rSCAN predicts that beta-Zr (at 1 GPa) has a DOS near EF (about ±0.2 eV) of 1.717 states/eV per atom and an average electron speed at the Fermi level of 4.185 10⁵ m/s.
SCAN predicts that Fe3Ge (#221) has a DOS near EF (about ±0.2 eV) of 0.428 states/eV per atom, a spin polarisation of the electronic states near the Fermi level of 10.73 % and a maximum atom-resolved spin moment of 2.631 μB. When it is measured, the ordered moment is 2.2 μB (for Fe, magnetization and Mossbauer spectroscopy).
DFT (PBEsol) predicts that B2 AlRu has a DOS near EF (about ±0.2 eV) of 0.778 states/eV per atom, an average electron speed at the Fermi level of 5.691 10⁵ m/s, a polycrystalline shear modulus in the Voigt-Reuss-Hill approximation of 115.0 GPa, an E_Hill of 293.2 GPa, an elastic stiffness coefficient c11 of 332.6 GPa and an elastic stiffness coefficient c12 of 158.7 GPa. As measured, it has a shear modulus of 106 GPa (polycrystal, experimental column of Table 8) and a Young's modulus of 271 GPa (polycrystal, experimental column of Table 8).
DFT (r2SCAN) predicts that rock-salt AlP has a DOS near EF (about ±0.2 eV) of 0.281 states/eV per atom, an average electron speed at the Fermi level of 6.437 10⁵ m/s and an E − EZB of 372.6 meV per atom.
PW91 gives TiS2 (P-3m1) a DOS near EF (about ±0.2 eV) of 0.177 states/eV per atom and an average electron speed at the Fermi level of 3.337 10⁵ m/s.
LAK predicts that NiPtSi2 (#31) (+1% uniaxial strain along [010]) has a DOS near EF (about ±0.2 eV) of 0.246 states/eV per atom.
DFT (PBE) predicts that Heusler SnCo2Ti (at 4.5 GPa) (remark: doubtful) has a DOS near EF (about ±0.2 eV) of 0.314 states/eV per atom.
DFT (PBEsol) predicts that a 2D slab of Ge has a DOS near EF (about ±0.2 eV) of 0.114 states/eV per atom and an average in-plane Young's modulus Y2D of 54.25 N/m.
DFT (PBE) gives PbHgAuP2 (#8) (-2.4% uniaxial strain along [001]) a DOS near EF (about ±0.2 eV) of 0.372 states/eV per atom.
DFT (LDA) gives ordered Hf0.5Ti0.5N (#187) (-3% biaxial strain in the (10-10) plane) a DOS near EF (about ±0.2 eV) of 0.780 states/eV per atom and a maximum atom-resolved spin moment of 0.000 μB.
optB88-vdW predicts that rock-salt TiN (Fm-3m) has a DOS near EF (about ±0.2 eV) of 0.432 states/eV per atom and an average electron speed at the Fermi level of 6.887 10⁵ m/s.
DFT (PBE) gives Co2Mn2N (#65) (+1.5% uniaxial strain along [100]) a DOS near EF (about ±0.2 eV) of 0.743 states/eV per atom, a maximum atom-resolved spin moment of 2.520 μB, an elastic strain energy of 1.235 meV per atom and a uniaxial tensile stress (negative in compression) of 2.365 GPa.
DFT (LDA) gives Ga5NAs4 (#160) a DOS near EF (about ±0.2 eV) of 0.075 states/eV per atom.
DFT (r2SCAN) gives NbSiC2 (#186) a DOS near EF (about ±0.2 eV) of 0.390 states/eV per atom.
rVV10 gives ScInP2 (P4/mmm) a DOS near EF (about ±0.2 eV) of 0.350 states/eV per atom and an average electron speed at the Fermi level of 5.324 10⁵ m/s.
DFT (PBEsol) gives In (#139) a DOS near EF (about ±0.2 eV) of 0.436 states/eV per atom and an average electron speed at the Fermi level of 15.28 10⁵ m/s.
DFT (PBEsol) predicts that AlMn2P2 (#65) has a DOS near EF (about ±0.2 eV) of 0.737 states/eV per atom, a spin polarisation of the electronic states near the Fermi level of -8.38 % and a maximum atom-resolved spin moment of 1.723 μB.
DFT (PBEsol) predicts that Mn3Ga (Pm-3n) (+1% uniaxial strain along [111]) has a DOS near EF (about ±0.2 eV) of 1.428 states/eV per atom, a spin polarisation of the electronic states near the Fermi level of 32.38 %, a maximum atom-resolved spin moment of 0.307 μB, an elastic strain energy of 0.647 meV per atom and a uniaxial tensile stress (negative in compression) of 1.988 GPa. Experimentally, unstrained Mn3Ga (I4/mmm) has an ordered moment of 2 μB (powder, for Mn, neutron diffraction).
WC predicts that Al2AgCo (#123) has a DOS near EF (about ±0.2 eV) of 0.329 states/eV per atom, an average electron speed at the Fermi level of 6.393 10⁵ m/s, a spin polarisation of the electronic states near the Fermi level of 7.02 % and a maximum atom-resolved spin moment of 0.543 μB.
RPBE gives Y2PTe2S (#164) (at 8 GPa) a DOS near EF (about ±0.2 eV) of 0.767 states/eV per atom.
DFT (PBEsol) gives cubic perovskite BaMoO3 (Pm-3m) a DOS near EF (about ±0.2 eV) of 0.366 states/eV per atom.
DFT (r2SCAN) gives VSnPtSe6 (P3m1) (+1% biaxial strain in the (0001) plane) a DOS near EF (about ±0.2 eV) of 0.358 states/eV per atom, a spin polarisation of the electronic states near the Fermi level of 74.80 % and a maximum atom-resolved spin moment of 1.725 μB.
DFT (PBE) predicts that MoZr3Si4 (#6) has a DOS near EF (about ±0.2 eV) of 0.570 states/eV per atom.
LAK predicts that ordered W0.5Mo0.5S3 (#123) (remark: doubtful) has a DOS near EF (about ±0.2 eV) of 0.615 states/eV per atom.
DFT (LDA) predicts that PbTi3 (#194) has a DOS near EF (about ±0.2 eV) of 1.129 states/eV per atom.
PBEsol+SOC gives NbCaO3 (#221) (at 20 GPa) a DOS near EF (about ±0.2 eV) of 0.212 states/eV per atom.
DFT (LDA) gives Nb (Im-3m) a DOS near EF (about ±0.2 eV) of 1.474 states/eV per atom and an average electron speed at the Fermi level of 5.758 10⁵ m/s.
rSCAN gives PdNa2H2 (#139) a DOS near EF (about ±0.2 eV) of 0.065 states/eV per atom.
DFT (PBE) predicts that In2Ag2Au3Sb3 (#12) has a DOS near EF (about ±0.2 eV) of 0.370 states/eV per atom.
rev-vdW-DF2 predicts that NbWAsP3 (Cm) (-1.2% biaxial strain in the (001) plane) has a DOS near EF (about ±0.2 eV) of 0.400 states/eV per atom, an elastic strain energy of 3.794 meV per atom and a mean in-plane stress (negative in compression) of -3.488 GPa.
DFT (PBE) predicts that CrVTaC (#164) has a DOS near EF (about ±0.2 eV) of 0.715 states/eV per atom.
DFT (PBEsol) gives ordered Hf0.5Ti0.5WMo (#44) (-2% biaxial strain in the (001) plane) a DOS near EF (about ±0.2 eV) of 0.489 states/eV per atom, an elastic strain energy of 14.21 meV per atom and a mean in-plane stress (negative in compression) of -6.346 GPa.